When orthorhombic RbAs [P212121] (at 3 GPa) is calculated with GGA-PBEsol, the V/N is 29.8 Å³/atom. When RbAs (P212121) at ambient pressure is measured, the volume is 34.27 Å³/atom (diffraction). When tetragonal ordered Ga0.6Al0.4N [I-4m2] (+1% uniaxial strain along [100]) is calculated with GGA-PBE, the E_strain is 0.863 meV per atom and the uniaxial stress (+ tensile, − compressive) is 2.664 GPa. We ran r²SCAN on orthorhombic ordered Na0.25Rb0.75H [Fmm2] and found that its electron effective mass m* is 0.54 m_e. We ran HSE06@PBE on orthorhombic GaAuF4 [Cmmm] and found that its calculated min. direct gap is 1.856 eV. When monoclinic HfO2 [P21/c] (+1.5% biaxial strain in the (100) plane) is calculated with PET-OMat-S (machine-learned potential), the E_strain is 6.507 meV per atom and the half-trace of the in-plane stress tensor (compression negative) is 5.779 GPa. When tetragonal ordered GaSb0.5As0.5 [P-4m2] is calculated with r²SCAN, the V/N is 25.8 Å³/atom. When Ge2InSbTe5 [R3m] is calculated with rev-vdW-DF2, the V/N is 30.2 Å³/atom. When tetragonal TiNbN2 [P4/mmm] (on the lattice of HfTiN2) is calculated with rev-vdW-DF2, the Debye temperature from elastic constants is 713.5 K. When cubic TaAs [F-43m] is calculated with GGA-PBE, the V/N is 24.5 Å³/atom. We ran EAM (force field) on monoclinic Mo5Ta [P2/m] and found that its V/N is 15.9 Å³/atom. When rhombohedral Cs2HF [R-3m] (+1.2% uniaxial strain along [0001]) is calculated with DFT-LDA (remark: doubtful), the lowest zone-centre optic mode frequency (negative when imaginary) is 46.58 cm⁻¹. When monoclinic BiSbTe3 [Cm] is calculated with r2SCAN+D3(BJ), the unit cell dimension a is 20.95 angstrom, the unit cell dimension b is 4.335 angstrom, the lattice constant c is 14.44 angstrom, the ρ is 6.994 g/cm3, the ⟨dNN⟩ is 3.045 angstrom and the cell angle beta (conventional cell) is 129.2 deg. We ran GGA-PBEsol on ScSbGe2Te2 [P4mm] and found that its D(E) averaged from about 0.2 eV below to about 0.2 eV above EF is 0.483 states/eV per atom. We ran PBE+D3(BJ) on CdI2-type HfSe2 (+2.4% shear strain between [11-20] and [0001]) and found that its E_strain is 0.622 meV per atom and its τ is 0.361 GPa. When trigonal Al2YScO6 [P-3m1] is calculated with GGA-PBE, the electron effective mass m* is 0.42 m_e. When tetragonal Al3As2Sb [I-4m2] (-1.5% uniaxial strain along [001]) is calculated with GGA-PBE, the electron effective mass m* is 0.12 m_e. When orthorhombic Pd2CoTi3Ge3 [Amm2] (-0.5% uniaxial strain along [100]) is calculated with MACE-MPA-0 (machine-learned potential), the E_strain is 0.141 meV per atom and the uniaxial stress (+ tensile, − compressive) is -0.583 GPa. We ran GGA-PBE on CuZnF3 [Cmcm] (at 16 GPa) and found that its V/N is 10.1 Å³/atom. When tetragonal ordered AlAs0.25Sb0.75 [I-42m] is calculated with GGA-PBEsol, the E_form is -0.18 eV atom⁻¹. When monoclinic Ti3Si3N8 [Pm] is calculated with PET-OMat-S (machine-learned potential), the E_form is -1.17 eV atom⁻¹. We ran GGA-PBEsol on cubic CoMnRuSi [F-43m] and found that its ρ is 8.611 g/cm3, its ⟨dNN⟩ is 2.478 angstrom, its unit cell dimension a is 5.723 angstrom and its mean distance between the manganese site and the 8 closest atoms is 2.478 angstrom. When orthorhombic ordered PbS0.2Se0.8 [Immm] (+2.4% uniaxial strain along [001]) is calculated with GGA-PBE, the hole effective mass (harmonic mean over directions) is 0.141 m_e, the E_strain is 2.873 meV per atom and the uniaxial stress (+ tensile, − compressive) is 1.315 GPa. When tetragonal ordered SrZr0.5Ti0.5O3 [P4/mmm] is calculated with PBE0, the calculated min. direct gap is 4.382 eV. We ran WC+SOC on trigonal ordered In0.5Ga0.5P [P3m1] (-0.8% biaxial strain in the (0001) plane) and found that its calculated min. direct gap is 0.631 eV. Experimentally, unstrained In0.5Ga0.5P (alloy, F-43m) has a band gap of 1.92 eV (298 K, totally disordered alloy, near 1:1 Ga:In). When rhombohedral ordered CdS0.8Se0.2 [R3m] (at 6 GPa) is calculated with mBJ, the hole effective mass (harmonic mean over directions) is 0.580 m_e. We ran GGA-PBEsol on Ba3SnTi2O9 [P4/mmm] (-1% biaxial strain in the (100) plane) and found that its calculated bandgap energy is 1.69 eV. We ran r²SCAN on Mo2SeTe3 [P3m1] (+2% uniaxial strain along [0001]) and found that its calculated bandgap energy is 0.71 eV. We ran GLLB-SC on α-MgH2 and found that its electron effective mass m* is 0.58 m_e. We ran MACE-MPA-0+D3(BJ) (machine-learned potential) on rhombohedral TaLaMg2O6 [R-3] and found that its lowest zone-centre optic mode frequency (negative when imaginary) is 68.30 cm⁻¹. We ran PBE+rVV10L on Ni [Fm-3m] and found that its elastic stiffness constant C12 is 165.9 GPa, its elastic stiffness constant C44 is 135.0 GPa, its largest atomic spin magnetic moment is 0.623 μB, its Poisson's ratio (Hill) is 0.296, its vL (polycrystal) is 6.083 km s⁻¹ and its transverse acoustic velocity vT in polycrystalline form is 3.277 km s⁻¹. In the lab, it shows a C12 of 154.9 GPa (fcc, 298 K), a C44 of 124.7 GPa (cubic, single crystal, 298 K), an ordered moment of 0.6 μB (for Ni, reduced to saturation at 0 K), a Poisson's ratio of 0.312 (fcc), a longitudinal speed of sound of 6040 m/s (298 K) and a transverse speed of sound of 3 km/s (approximate). We ran GGA-PBEsol on rhombohedral Re3WS4Te4 [R3m] (remark: doubtful) and found that its D(E) averaged from about 0.4 eV below to about 0.4 eV above EF is 0.247 states/eV per atom. When trigonal CoMgO2 [P3m1] is calculated with PET-OMat-S (machine-learned potential) (remark: not the ground state), the shear modulus (VRH average) is 35.73 GPa, the E_Hill is 97.52 GPa, the elastic stiffness constant C11 is 177.9 GPa, the elastic stiffness constant C12 is 106.3 GPa, the elastic stiffness constant C13 is 93.41 GPa and the elastic stiffness constant C33 is 147.0 GPa.